First-principles data

formula & space group & case & method & remark & calculated Eg [eV] & experiment \\
\hline
CoMn & Pnma, orthorhombic & - & HISS & - & 0.00 & - \\
Nb2CaSrO6 & Pmn21, orthorhombic & - & PBEsol+DMFT & - & 0.00 & - \\
Ir4Pt6Ni2CuAu3 & P1 & on the lattice of Co4Pt6Ni2CuAu3 & HISS & - & 0.00 & - \\
Mg2Cd5Se2Te5 & R3m, rhombohedral & - & DFT (r2SCAN) & - & 1.02 & - \\
A15 AuZr3 & Pm-3n, cubic & - & HSE12s & - & 0.00 & band gap 0 eV (a metal, no gap) \\
WMo2Se6 & P-6m2 & +3% biaxial strain in the (0001) plane, other dimensions held & GFN1-xTB (tight binding) & doubtful: it relaxed to a cell whose proportions differ from the given one's by over 8% & 0.59 & - \\
Mn3TeO8 & P2, monoclinic & - & hybrid DFT (HSE06) & - & 0.00 & - \\
alpha-cristobalite GeO2 & P41212, tetragonal & -2.4% uniaxial strain parallel to [110] & GW (G0W0@PBEsol) & - & 5.99 & unstrained GeO2 (rutile, P42/mnm): band gap 4.68 eV (10 K, optical absorption) \\
Sc2Co3Ir3B4 & P6/mmm & - & mBEEF & - & 0.00 & - \\
WSi & P213, cubic & +4.5% uniaxial strain parallel to [111] & hybrid DFT (HSE06) & - & 0.00 & - \\
Co2B & I4/mcm & +0.5% uniaxial strain along [110] & DFT (r2SCAN) & - & 0.00 & unstrained Co2B (I4/mcm): band gap 0 eV (a metal, no gap) \\
Bi4In2CuAu & P3m1, trigonal & - & DFT-PBEsol & - & 0.00 & - \\
NiCoPt6Fe4 & P4/mmm, tetragonal & under 2 GPa & hybrid DFT (HSE06) & - & 0.00 & - \\
AgSc5S8 & F-43m, cubic & ε_biax = -0.5% in the (111) plane & hybrid DFT (HSE06) & - & 2.43 & - \\
MgLi2GeS4 & I-4, tetragonal & - & hybrid DFT (HSE06) & - & 4.15 & - \\
CsAsH & C2/m, monoclinic & - & hybrid DFT (HSE06) & - & 1.23 & - \\
CrPdSe4 & P2/m, monoclinic & alternating spin-up and spin-down (001) planes & hybrid DFT (HSE06) & - & 0.00 & - \\
MnPb2 & I4/mcm & on the lattice of MnSn2 & hybrid DFT (HSE06) & - & 0.00 & - \\
TiGeSeTe3 & Cmc21 & on the lattice of ZrGeSeTe3 & HSE06+D3(BJ) & - & 0.98 & - \\
TiSrO3 & R3c, rhombohedral & - & hybrid DFT (HSE06) & - & 3.56 & TiSrO3 (perovskite): band gap 3.2 eV (indirect, approximate) \\
MgZn7Se7Te & P3m1, trigonal & - & revPBE0 & - & 2.23 & - \\
β-NaFeO2-type ZnGeN2 & - & - & HSE06@PBE & - & 3.25 & band gap 3.42 eV (powder) \\
CdZn2S3 & Cmc21, orthorhombic & - & LAK & - & 2.70 & - \\
V3Ge & Pm-3n, cubic & lattice parameters set to V3Sn values & DFT (r2SCAN) & - & 0.00 & unstrained V3Ge (Pm-3n): band gap 0 eV (a metal, no gap) \\